Simulation summary

Q: What does PBEsol give for BrCl2Rb3 in P-3m1 (on the lattice of K3Cl2Br) (remark: without LO-TO splitting)?
A: The highest optical phonon frequency at Γ is 175 cm-1.

Task: estimate the HISS result for CoSiZr in Pnma (+1.5% biaxial strain in the (100) plane).
Answer: computed E_gap 0.00 eV

Task: estimate the PBEsol result for Ag2CuIn2Ni in P3m1 (-1.5% biaxial strain in the (0001) plane).
Answer: V/N 15.8 Å3/atom

Q: What does r2SCAN give for HfCo4Ge6 in I-42m (-0.5% uniaxial strain along [110])?
A: The average transverse strain is 0.204 %.

Task: estimate the PBEsol result for Co3GaNi2 in Cmmm.
Answer: V/N 10.9 Å3/atom

Q: What does SCAN+rVV10 give for In2O (indium suboxide) in P-3m1?
A: The average DOS within approximately ±0.2 eV of the Fermi level is 0.180 states/eV per atom and the ⟨v_F⟩ is 7.030 10⁵ m/s.

Task: estimate the r2SCAN result for Co7Mo3NbW2 in R3m.
Answer: V/N 13.0 Å3/atom

Task: estimate the PBEsol+D3(BJ) result for CdPbSeTe in P4/nmm (remark: doubtful: the result may owe much to the strain of another method's geometry).
Answer: reflectance R at λ = 589 nm 61.09 %, refractive index at 589 nm 4.869 and absorption index k at 589 nm 3.952

Task: estimate the LDA result for K2MgSSe3Zr in Pm.
Answer: computed E_gap 0.87 eV

Task: estimate the LDA result for CaGeLi2 in Fm-3m.
Answer: average DOS within approximately ±0.2 eV of the Fermi level 0.073 states/eV per atom

Q: What does LDA give for CuGaPtSc in F-43m?
A: The average DOS within approximately ±0.2 eV of the Fermi level is 0.474 states/eV per atom and the ⟨v_F⟩ is 5.561 10⁵ m/s.

Task: estimate the PBEsol result for HfMgSc in I4mm.
Answer: formation enthalpy -0.01 eV atom⁻¹

Q: What does HSE06 give for O7Sc2Ti2 in Fd-3m (at 16 GPa)?
A: The a is 9.577 Å, the density is 4.502 g/cm³, the nearest-neighbor distance averaged over all atoms is 1.943 Å, the shortest Sc–neighbor distance in the first coordination shell is 2.073 Å, the d_max from Sc to its first coordination shell is 2.291 Å and the volume change is -6.350 %.

Task: estimate the PBEsol result for As4In5P in Imm2.
Answer: lowest zone-center optical phonon frequency (negative if imaginary) 42.41 cm-1

Task: estimate the HSE06 result for As4ReRh3 in Pm (+2% biaxial strain in the (001) plane).
Answer: computed E_gap 0.00 eV

Q: What does r2SCAN+SOC give for Pd2SbSc in Immm?
A: The computed E_gap is 0.00 eV.

Task: estimate the SCAN+rVV10 result for ZrS2 (zirconium disulfide) in P6_3mc (+0.5% biaxial strain in the (0001) plane).
Answer: directional harmonic mean hole mass ⟨1/m_h*⟩⁻¹ 0.856 mₑ, energy difference ΔE with respect to the unstrained lattice 0.524 meV atom⁻¹ and mean biaxial stress (tension positive) 0.797 GPa

Task: estimate the PBEsol result for FeIrNi6 in P-3m1.
Answer: net magnetic moment μ 0.88 μB/atom

Task: estimate the r2SCAN+rVV10 result for AlInN2 in P21/m.
Answer: average DOS within approximately ±0.2 eV of the Fermi level 0.189 states/eV per atom

Q: What does HSE06 give for Br2Cl4SeTl2 in I4/mmm (+3% biaxial strain in the (001) plane, other dimensions held)?
A: The computed smallest valence-to-conduction band gap at the same k-point is 3.278 eV, the directional harmonic mean hole mass ⟨1/m_h*⟩⁻¹ is 1.694 mₑ, the energy difference ΔE with respect to the unstrained lattice is 3.759 meV atom⁻¹ and the mean biaxial stress (tension positive) is 0.720 GPa.

Q: What does HSE06+D3(BJ) give for RuI3 (ruthenium(III) iodide) in P6_3/mcm (remark: doubtful: the cells may be in different spin or electronic states, so their differences needn't come from the stated change)?
A: The average DOS within approximately ±0.2 eV of the Fermi level is 0.294 states/eV per atom.

Task: estimate the SevenNet-l3i5+D3(BJ) (machine-learned potential) result for GdKSSe in P2/m.
Answer: Voigt–Reuss–Hill shear modulus 23.93 GPa, Young's modulus (Voigt–Reuss–Hill average) 60.43 GPa, VRH Poisson's ratio 0.263, longitudinal sound velocity v_l (polycrystalline) 3.993 km s⁻¹, transverse sound velocity v_t of the polycrystalline aggregate 2.266 km s⁻¹ and Debye temperature from elastic constants 248.8 K

Task: estimate the AM05 result for Al2CaO6Zr in P4/mmm.
Answer: directional harmonic mean hole mass ⟨1/m_h*⟩⁻¹ 0.768 mₑ

Q: What does MACE-MPA-0+D3(BJ) (machine-learned potential) give for ZrTe5 (zirconium pentatelluride) in Cmcm (-2% biaxial strain in the (001) plane)?
A: The energy difference ΔE with respect to the unstrained lattice is 4.913 meV atom⁻¹ and the mean biaxial stress (tension positive) is -1.236 GPa.

Q: What does r2SCAN give for La4Au3Ag in Pmm2?
A: The bulk modulus K is 65 GPa.

Task: estimate the PBEsol result for CuNi2Sc3 in P-3m1.
Answer: bulk modulus K 112 GPa

Q: What does r2SCAN+D3(BJ) give for C12H9NOS2 in P21/c (at 2 GPa)?
A: The d_max from H to its first coordination shell is 1.088 Å and the volume change is -10.90 %.

Q: What does LDA give for UAs (uranium arsenide) in Pm-3m?
A: The formation enthalpy is -0.37 eV atom⁻¹.
Experimentally, UAs (Fm-3m) has a formation enthalpy of -234.3 kJ/mol (298.15 K, National Bureau of Standards selected thermochemical value).

Q: What does PBEsol give for Au4Mg4Pt in I4/mmm?
A: The V/N is 16.8 Å3/atom.

Task: estimate the HSE06 result for BiCuTe in C2/c.
Answer: V/N 27.3 Å3/atom

Q: What does GLLB-SC give for As2Ca3MgN2Zn2 in Pm?
A: The directional harmonic mean hole mass ⟨1/m_h*⟩⁻¹ is 0.222 mₑ.

Q: What does HSE06 give for orthorhombic copper zinc silicon sulfide (-0.75% uniaxial strain along [001])?
A: The computed E_gap is 2.72 eV.
As measured, unstrained Cu2ZnSiS4 (orthorhombic wurtz-stannite, Pmn21) has an optical gap of 3.25 eV (optical band edge).